Highest zone-center phonon (calculated without LO-TO splitting): theory against experiment

Cr2S3 (R-3): calculated: DFT (LDA) 382.8 cm⁻¹; MACE-MPA-0 (machine-learned potential) 298.9 cm⁻¹ | experiment: 363.5 cm⁻¹ (powder, Raman)
hexagonal-diamond Ge (P63/mmc): calculated: DFT-PBEsol 288.4 cm⁻¹; DFT-PBE 276.6 cm⁻¹; GFN1-xTB (tight binding) 231.3 cm⁻¹; PW91 276.9 cm⁻¹; Tersoff (force field) 329.9 cm⁻¹; DFT (LDA) 297.3 cm⁻¹; rev-vdW-DF2 276.7 cm⁻¹; MACE-MPA-0 (machine-learned potential) 275.1 cm⁻¹ | experiment: 299 cm⁻¹ (4-layer polytype, powder, Raman)
C2HgN2S2 (C2/m): calculated: PET-OMAD-S+D3(BJ) (machine-learned potential) 2094 cm⁻¹; DFT (LDA) 2106 cm⁻¹; r²SCAN+rVV10 2133 cm⁻¹; optPBE-vdW 2102 cm⁻¹; r²SCAN+D3(BJ) 2143 cm⁻¹; HSE06+D3 2235 cm⁻¹; r²SCAN+D4 2140 cm⁻¹; DFT-r2SCAN 2141 cm⁻¹ | experiment: 2112 cm⁻¹ (Raman spectroscopy)
KLuS2 (R-3m): calculated: MACE-MPA-0 (machine-learned potential) 271.8 cm⁻¹; DFT-PBE 274.2 cm⁻¹; DFT-PBEsol 280.6 cm⁻¹; DFT-r2SCAN 286.4 cm⁻¹; PET-OMAD-S (machine-learned potential) 244.7 cm⁻¹; r²SCAN+rVV10 290 cm⁻¹; SOGGA 281.6 cm⁻¹ | experiment: 287 cm⁻¹ (single crystal, 300 K, Raman)